Simulation summary

bct Si (I4/mmm, no. 139), uniaxial [001] strain of +0.75% by DFT-r2SCAN → volume per atom 21.3 Å3/atom; vs measured: unstrained Si (Fd-3m): volume 20.02 Å³/atom (298 K, diffraction)
Cd2HgTe5Zn2 (R3m, no. 160) by PET-OMAD-S+D3(BJ) (machine-learned potential) → volume per atom 30.6 Å3/atom
MgSnSe2 (P3m1) by SevenNet-l3i5 (machine-learned potential) → volume per atom 29.3 Å3/atom
BrO2PbSb (P21/m, no. 11) by DFT-HSE06 → volume per atom 23.2 Å3/atom
Mg3BN3 (P4/mmm), +1.5% biaxial strain in the (001) plane by DFT (LDA) → volume per atom 10.8 Å3/atom; vs measured: unstrained Mg3BN3 (P63/mmc): volume 12.46 Å³/atom (diffraction)
LaAg4In2 (I4/mmm) by PET-MAD-S 1.6 (machine-learned potential) → volume per atom 21.3 Å3/atom
CsI4K2Rb (P2/m, no. 10), under 4 GPa pressure by SevenNet-0 (machine-learned potential) → volume per atom 40.3 Å3/atom
AlMnSi (P42/mmc, no. 131) by AM05 → volume per atom 14.1 Å3/atom
Ba2BiO6Os (R-3, no. 148), uniaxial [1-100] strain of -0.75% by B3LYP (remark: not the ground state; doubtful: the cells may differ in a second way, such as a distortion that only some of them made, so their differences needn't come from the stated change) → volume per atom 15.8 Å3/atom
CdMgO4Zn2 (I-4m2, no. 119), +1% (001) biaxial strain by DFT-PBEsol → volume per atom 10.7 Å3/atom
Nb3Rh (Pm-3n, no. 223) by DFT (LDA) → volume per atom 16.4 Å3/atom; vs measured: volume 16.73 Å³/atom (diffraction)
Ca6Mg2O (Fm-3m, no. 225) by DFT-r2SCAN → volume per atom 29.9 Å3/atom